Computed values

Formula, Space group, Case, Theory, Remark, Result, experimental value
rock-salt PbTe, Fm-3m, "(001) surface, 9.7 Å film", GGA-PBE, -, ionization potential 4.71 eV, PbTe (Fm-3m): ionisation energy 5 eV (photoemission threshold)
Cs2AgAlCl6, Fm-3m, "neutral Ag vacancy, 40-atom cell, from the pure elements", PBE+D3(BJ), doubtful: it includes the strain energy of another functional's geometry, formation energy 0.85 eV, -
ordered Cd₀.₅Hg₀.₅Te, P3m1, -, GGA-PBEsol, -, formation energy -0.26 eV/atom, -
TaNb₂N₃, Amm2, -, PET-OMat-S (machine-learned potential), -, formation energy -1.17 eV/atom, -
iron palladium, R3̄m, -, GGA-PBE, -, density of states within about 0.4 eV of the Fermi level 0.954 states/eV per atom; spin polarisation near the Fermi level -66.86 %; largest spin moment on one atom 2.959 μB, "FePd (P4/mmm): ordered moment 3.01 μB (powder, for Fe, neutron diffraction at room temperature)"
scheelite-type PbWO4, I41/a, "(001) surface, 9.2 Å film", GGA-PBEsol, -, electron affinity 4.15 eV, -
germanium, -, "V_Ge (q = 0), 32-site supercell", GFN1-xTB (tight binding), -, density of states within about 0.4 eV of the Fermi level 0.294 states/eV per atom, -
TiNbCN, I4̄m2, -, r²SCAN, -, density of states within about 0.4 eV of the Fermi level 0.330 states/eV per atom, -
(001)-oriented scheelite zirconium germanate surface, -, t_film = 5.3 Å, DFT-LDA, -, theoretical band gap 3.51 eV, -
BaSi2, P6/mmm, "(11-20) surface, 12.3 Å film", r²SCAN, -, theoretical band gap 0.00 eV, "bulk BaSi2 (orthorhombic, BaSi2 type, Pnma): band gap 1.3 eV (300 K, indirect; one of two listed values)"
(112̄0)-oriented HfSn surface, R3̄m, t_film = 8.0 Å, GGA-PBE, -, work function 3.64 eV, -
(112̄0)-oriented Sn₂GeSeTe₂ surface, P3m1, t_film = 8.5 Å, revPBE, -, electron affinity 3.85 eV, -
(100)-oriented D022 titanium trialuminide surface, I4/mmm, t_film = 7.6 Å, RPBE, -, density of states within about 0.2 eV of the Fermi level 0.735 states/eV per atom, -
BaZrTe₆, Amm2, "atomically thin sheet, 1 ML", vdW-DF-cx, doubtful, work function 4.52 eV, -
TlAuP₂, R3m, "V_Au (q = 0), 28-site supercell", GGA-PBEsol, -, density of states within about 0.4 eV of the Fermi level 0.453 states/eV per atom, -
Al₃InGa₂TeSe₅, -, atomically thin sheet, GGA-PBEsol, -, energy of mixing from In4Ga2TeSe5 and Al4Ga2TeSe5 as such sheets -2.509 meV/atom, -
(100)-oriented TiSi2-type titanium digermanide surface, -, t_film = 6.2 Å, GGA-PBE, -, surface energy 1.52 J/m2, -
GaB₆As, C2, "Asᵢ (q = 0), 32-site supercell", GGA-PBE, -, density of states within about 0.4 eV of the Fermi level 0.148 states/eV per atom, -
(112̄0)-oriented HfSiC₂ surface, R3m, t_film = 5.0 Å, GGA-PBE, -, mean distance to the nearest neighbour 1.934 Å; distance between the film's outermost nuclei 3.568 Å; shortest distance between two atoms 1.815 Å, -
Ga4TeSe2S, P3m1, "P substituting for Se (site 1 of 2), 1 in 8", PBEsol+D3(BJ), doubtful: it includes the strain energy of another functional's geometry, substitution energy 1.29 eV, -
PbF2, P212121, "(001) surface, 4.0 Å film", PW91, -, ionization potential 6.62 eV, -
W4Se7S, -, "Sb substituting for W (next to 6 Se) in a sheet, 25% Sb", HSE, doubtful, work function 4.89 eV, -
(112̄0)-oriented La₂FeAlO₆ surface, R3̄, t_film = 11.1 Å, HSEsol, not the ground state, largest spin moment on one atom 4.008 μB, -
(001)-oriented rutile-type vanadium(II) fluoride surface, -, t_film = 4.9 Å, PW91, doubtful: it includes the strain energy of another functional's geometry, surface energy 1.03 J/m2, -